DFT results

MgGaScO₄ [Imma] / DFT-PBEsol / V/N: 11.2 Å3/atom
Mg₂HfGeO₆ [R3], +2.25% biaxial (0001) strain at constant perpendicular cell length / DFT-PBE / mean biaxial stress (tension positive): 8.734 GPa
TiNbN₂ [Pmm2], at the lattice parameters of TiWN₂ / DFT (r2SCAN) / bulk modulus B: 351 GPa
ScAlBN3 [P3m1] / DFT (LDA) / V/N: 9.9 Å3/atom
Nb₂CGe [R3̄m] / DFT-PBE / calculated band-gap energy: 0.00 eV [experiment: Nb2CGe (P63/mmc): band gap 0 eV (a metal, no gap)]
CsBaBr₃ [Pnma], at the lattice parameters of CsPbBr₃ / DFT (LDA) / calculated Eg (direct): 4.064 eV
L12 MnNi₃ / DFT-PBE / net magnetic moment μ: 1.15 μB/atom [experiment: saturation moment per atom 1.1 μB (Cu3Au(L1_2) type, ordered, extrapolated to 0 K, highest reported value)]
ordered Ba₀.₅Ca₀.₅HfO₃ [P4/mmm] / DFT-PBEsol / calculated Eg (direct): 3.849 eV
Pb₂Si₃C₃Sn₂ [R3m] / rev-vdW-DF2 / near-Fermi-level density of states (DOS, window half-width ≈ 0.2 eV): 0.328 states/eV per atom
Fe2GaN [P21], +3% biaxial strain in the (010) plane, other dimensions held / DFT-PBEsol / mean NN distance: 1.959 angstrom / minimum distance from Ga to its nearest neighbors: 2.244 angstrom / distance from Ga to its farthest first-shell neighbor: 2.244 angstrom
wurtzite GaSb [P63mc], -1.5% uniaxial strain along [11-20] / SevenNet-0 (machine-learned potential) / V/N: 29.9 Å3/atom
Zr₂CN [Fmmm] / DFT-PBEsol / near-Fermi-level density of states (DOS, window half-width ≈ 0.4 eV): 0.235 states/eV per atom / relative energy vs. Pmmn ordering: -0.648 meV atom⁻¹
TiVO₃ [R3̄] / DFT (r2SCAN) (remark: not the ground state) / net magnetic moment μ: 0.60 μB/atom
Ta₂NbSi₆ [C222], (001)-plane biaxial strain: -3% / DFT (LDA) / near-Fermi-level density of states (DOS, window half-width ≈ 0.2 eV): 0.410 states/eV per atom
thortveitite (Sc₂Si₂O₇) [C2/m], (001)-plane biaxial strain: -2% / DFT-PBEsol / conduction-band effective mass: 1.93 mₑ
Ti₃VO₈ [P4̄m2], under uniaxial strain of +3% in the [001] direction / DFT (LDA) / net magnetic moment μ: 0.08 μB/atom
Sn₂SbVO₆ [Pmm2] / DFT-PBEsol / near-Fermi-level density of states (DOS, window half-width ≈ 0.2 eV): 0.253 states/eV per atom / spin polarisation in the vicinity of the Fermi level: 71.99 %
ordered Sn₀.₂₅Ge₀.₇₅Se₀.₅S₀.₅ [Pm], (001)-plane biaxial strain: -1.5% / rev-vdW-DF2 / V/N: 22.6 Å3/atom
LaSi₂NbO₈ [I4̄m2], +2.4% biaxial (100) strain at constant perpendicular cell length / DFT-PBE (remark: doubtful: the k-points may have missed a band edge, or a crossing of bands) / conduction-band effective mass: 2.62 mₑ
Li₃VTe₄ [Pm3̄m] / DFT-PBE / net magnetic moment μ: 0.53 μB/atom
GaS [Fm3̄m], at the lattice parameters of GaSe / DFT-PBE / near-Fermi-level density of states (DOS, window half-width ≈ 0.2 eV): 0.525 states/eV per atom
Ti [Im3̄m], P = 6 GPa / DFT-PBE / V/N: 16.3 Å3/atom [experiment: Ti (Im-3m) at ambient pressure: volume 17.68 Å³/atom (298 K, diffraction)]
Hf₃N₂O₃ [Cmcm], under uniaxial strain of -1.5% in the [100] direction / DFT (r2SCAN) / V/N: 13.9 Å3/atom
ordered Si₀.₅Ge₂.₅N₄ [R3̄m] / SevenNet-l3i5 (machine-learned potential) / bulk modulus B: 231 GPa
TiIr₂NiSi₄ [Pm] / PW91 (remark: doubtful: it includes the strain energy of another functional's geometry) / enthalpy of formation: -0.37 eV atom⁻¹
wurtzite GaN [P6₃mc] / DFT-PBEsol / average high-frequency dielectric constant: 5.701 / long-wavelength refractive index n∞ averaged over polarisation directions: 2.388 / birefringence n∥ − n⊥ relative to the optic axis: 0.038 [experiment: electronic permittivity 5.35 (hexagonal, 298 K), refractive index 2.4 (wurtzite, at 555 nm, 300 K)]
In₂Ga₃AlAs₆ [Cm] / DFT-PBEsol / average distance from the As site to its 4 nearest neighbors: 2.517 angstrom
MoVSn₂Se₈ [P2/m], P = 2 GPa / DFT (LDA) / near-Fermi-level density of states (DOS, window half-width ≈ 0.4 eV): 0.543 states/eV per atom
Mn₅FeSn₂ [Amm2], (010)-plane biaxial strain: -2.4% / rev-vdW-DF2 / near-Fermi-level density of states (DOS, window half-width ≈ 0.2 eV): 0.849 states/eV per atom / spin polarisation in the vicinity of the Fermi level: 17.15 % / largest local spin magnetic moment μ_spin: 1.680 μ_B
Cd₂SbBr [P3m1] / PET-OMat-S (machine-learned potential) (remark: without LO-TO splitting) / highest Γ-point phonon frequency: 165 cm-1
Ti₂CN [Pmm2], under uniaxial strain of -0.8% in the [010] direction / DFT-PBEsol / V/N: 10.0 Å3/atom
ordered Cd₀.₈Hg₀.₂Te [I4̄], (001)-plane biaxial strain: +1% / PET-OMAD-S+D3(BJ) (machine-learned potential) / strain energy Es: 0.668 meV atom⁻¹ / mean biaxial stress (tension positive): 0.324 GPa